First-principles data

[r2SCAN+U] CsFeAsF6 (C2): main component V_zz of the EFG tensor at Cs = -8.33 ×10²¹ V/m², η_Q(Cs) = 0.13, Cs quadrupolar coupling constant C_Q (absolute value) = 0.691 MHz, highest NQR transition frequency for Cs = 0.148 MHz, main component V_zz of the EFG tensor at Fe = 8.97 ×10²¹ V/m², η_Q(Fe) = 0.03
[r2SCAN+U] Na2AgMnF8 (Cmmm): average silver spin moment with its induced spin polarisation included = 1 μB, average manganese spin moment with its induced spin polarisation included = 3 μB
[r2SCAN meta-GGA] Hf6Ni2S (C2/m): unscreened free-carrier plasma energy ħω_p = 2.89 eV, unscreened plasma energy (minimum over polarisation directions) = 2.10 eV, lowest plasmon energy ħω_pl = 18.74 eV, solar absorptance of an opaque sample = 45 %, luminous transmittance of a 10 nm thick film = 25 %, hyperbolic bandwidth = 0.00 eV
[r2SCAN meta-GGA] Y2MgCu3Ge4 (P-4m2): volume-normalized absorption cross section of a small nanosphere in water (400–700 nm) = 14 μm²/μm³, volume-normalized absorption cross section of a small nanosphere in water (700–1350 nm) = 5.5 μm²/μm³
[r2SCAN shifted to the HSE06 gap with spin–orbit coupling] Ag3BiS3 (R3c): refractive index in the long-wavelength limit = 2.92, optical permittivity ε_opt = 8.50, optical constant n at 589 nm = 3.50, Δn (long-wavelength limit) = 0.122, optical birefringence at 589 nm = 0.283, photon energy hν at the 1 per micron onset of direct absorption = 1.99 eV
[HSE06 hybrid DFT] Hf2Fe3Ru (P63/mmc): computed band-gap energy = 0.00 eV
[r2SCAN meta-GGA] Y3Ru2Ga4 (C2/m): reflectivity for light of wavelength 450 nm = 48 %, reflectivity for light of wavelength 550 nm = 54 %, reflectivity for light of wavelength 633 nm = 56 %, reflectivity for light of wavelength 650 nm = 56 %
[r2SCAN+rVV10] MgHfSe3 (Cmc21): Hf 5d PDOS per atom integrated over occupied states = 2.7, Se 4p PDOS per atom integrated over occupied states = 4.8, VBM-referenced center of mass of the occupied Se 4p partial DOS = -2.14 eV
[r2SCAN meta-GGA] Sr4Pt3Cu (Pmm2): plasma energy = 3.26 eV, RMS Fermi velocity = 6.28 ×10⁵ m/s, ρ_0 × λ = 30.5 ×10⁻¹⁶ Ω m², smallest intraband plasma frequency = 2.51 eV, maximum plasma frequency = 3.89 eV, ρλ along the most favorable axis = 23.3 ×10⁻¹⁶ Ω m²
[r2SCAN meta-GGA] Ti5Tc4Cu (P4/mmm): ρ × λ (worst axis) = 15.2 ×10⁻¹⁶ Ω m²
[r2SCAN meta-GGA] YNi4ZnGa2 (R-3m): unscreened free-carrier plasma energy ħω_p = 4.82 eV, unscreened plasma energy (minimum over polarisation directions) = 3.78 eV, lowest plasmon energy ħω_pl = 14.46 eV, −ε_1/ε_2 at 633 nm = 0.54, solar absorptance of an opaque sample = 34 %, luminous transmittance of a 10 nm thick film = 32 %
[r2SCAN+U] olivine-type CaMnGeO4: V/N = 13.5 Å³/atom
[HSE06 hybrid DFT] tetragonal yttrium oxyfluoride (P4/nmm): computed band-gap energy = 6.64 eV; vs experiment: YOF (R-3m): band gap = 7.2 eV (powder)
[r2SCAN+U+rVV10] K2CoCl4 (potassium tetrachlorocobaltate) (P21/c): G = 8.2 GPa, elastic modulus (E) = 21.6 GPa, Poisson's ratio ν = 0.31, theoretical density = 2.42 g/cc, bulk modulus (K) = 18.5 GPa, elastic anisotropy (universal index) = 0.47
[r2SCAN meta-GGA] Ca2ZnP2 (P21/c): bulk/shear modulus ratio = 1.85, speed of sound (longitudinal) = 5.71 km s⁻¹, shear sound velocity = 3.20 km s⁻¹, mean sound speed = 3.56 km s⁻¹, Debye temperature θ_D = 379 K, theoretical minimum κ_L = 0.86 W/(m K)
[r2SCAN meta-GGA] SrMg10Ag2 (Fmmm): G = 18.7 GPa, elastic modulus (E) = 48.7 GPa, Poisson's ratio ν = 0.31, theoretical density = 3.01 g/cc, bulk modulus (K) = 41.6 GPa, elastic anisotropy (universal index) = 0.85
[r2SCAN with spin–orbit coupling] Cr2Rh6Pd (C2/m): magnetocrystalline anisotropy K = 0.81 MJ/m³, magnetocrystalline anisotropy energy = 0.32 meV per magnetic atom, magnetocrystalline anisotropy field μ₀H_A = 8.1 T, magnetic hardness parameter κ = 4.01, theoretical maximum energy product = 13 kJ/m³, spin contribution to the magnetization = 0.25 T
[r2SCAN+U shifted to the HSE06 gap] SmCoB5O10 (P21/c): index of refraction at 13° to the a-axis for a wavelength of 589 nm = 1.75, n_b(589 nm) = 1.78, refractive index (589 nm, 54° from c) = 1.79
[r2SCAN meta-GGA] Y7Pt5In6Ge3 (P-6): V/N = 22.1 Å³/atom
[r2SCAN meta-GGA] La2VIr4Si3 (P-4m2), 193Ir Mössbauer effect: average Mössbauer isomer shift (IS) referenced to iridium metal = 0.80 mm/s
[r2SCAN meta-GGA] WMo9 (P4/mmm): formation enthalpy = 0.00 eV/atom
[r2SCAN meta-GGA] W3Ge (Pm-3n): formation enthalpy = 0.18 eV/atom
[r2SCAN meta-GGA] Mn2Hg5 (P4/mbm): Mn 3d PDOS per atom integrated over occupied states = 5.6, centre of gravity of the occupied Mn 3d states with respect to the Fermi energy = -3.77 eV, Hg 5d PDOS per atom integrated over occupied states = 9.9, centre of gravity of the occupied Hg 5d states with respect to the Fermi energy = -7.83 eV
[r2SCAN+rVV10] TlCeH2Br8 (P-1): closest H–Br contact distance = 1.48 Å, closest Ce–Br contact distance = 2.76 Å, closest Tl–Br contact distance = 2.91 Å
[r2SCAN meta-GGA] Sc5Zr3 (Pmm2): ρ × λ (worst axis) = 40.0 ×10⁻¹⁶ Ω m²
[r2SCAN meta-GGA] CaFe2AsP (I4mm): DOS at E_F = 0.14 per eV per atom
[r2SCAN meta-GGA] Y3Ag4Ge4 (Immm): DOS at E_F = 0.21 per eV per atom
[r2SCAN shifted to the HSE06 gap with spin–orbit coupling] AgGaI3Br (P1): photon energy hν at the 1 per micron onset of direct absorption = 3.33 eV, computed offset of the absorption onset above the band gap = 0.07 eV, photon energy hν at the 10 per micron onset of direct absorption = 3.69 eV, direct absorption coefficient at 589 nm = 0.00 per μm, ideal PCE at 0.5 μm absorber thickness (direct transitions only) = 2.1 %
[r2SCAN meta-GGA] Zr6CoZn2 (P-62m): V/N = 19.6 Å³/atom
[r2SCAN meta-GGA] MgZn4O5 (P3m1): energy offset between the first and second valence bands = 0.00 eV
[r2SCAN meta-GGA] PdPtAg4 (Pmmm): V/N = 16.4 Å³/atom
[r2SCAN+U] PbMnO(BO3) (Pnma): bulk/shear modulus ratio = 2.06, speed of sound (longitudinal) = 4.09 km s⁻¹, shear sound velocity = 2.22 km s⁻¹, mean sound speed = 2.48 km s⁻¹, Debye temperature θ_D = 318 K, theoretical minimum κ_L = 0.88 W/(m K)